At the mBJ level, the titanium tin oxide TiSnO4 in Cmmm, orthorhombic shows a calculated direct band gap of 2.976 eV.

At the M06-2X level, MgB2GeN4 in I-42m, tetragonal (at 16 GPa) shows a calculated direct band gap of 7.440 eV.

In the lab, ZrO2 (tetragonal, P42/nmc) shows a smallest direct gap of 5.87 eV (film, nanostructure, 5 nm layers in Al2O3 nanolaminate, Al2O3 absorption subtracted, optical transmission and reflection). According to HSE06 hybrid DFT, tetragonal zirconia (+1% uniaxial strain along [100]) has a calculated direct band gap of 5.752 eV.

At the r²SCANh level, Ga3AlP2As2 in Pmm2 shows a calculated direct band gap of 2.234 eV.

At the r²SCANh level, MgSc2O4 in Cmcm shows a calculated direct band gap of 4.618 eV.

At the DD-PBE0 level, CsRbH2Te2 in Pm, monoclinic (on the lattice of CsRbH2Se2) shows a calculated direct band gap of 4.075 eV.

In experiments on BaSi2 (Pnma), the smallest direct gap is 1.39 eV (film, 500 nm, 295 K, direct absorption edge from photocurrent spectrum). According to DD-r²SCANH, orthorhombic BaSi2 in Pnma (+1.5% uniaxial strain along [001]) has a calculated direct band gap of 1.574 eV.

According to evGW0@r²SCAN, BaAg2GeSSe3 in P1, triclinic (+2% uniaxial strain along [100], other dimensions held) has a calculated direct band gap of 1.714 eV.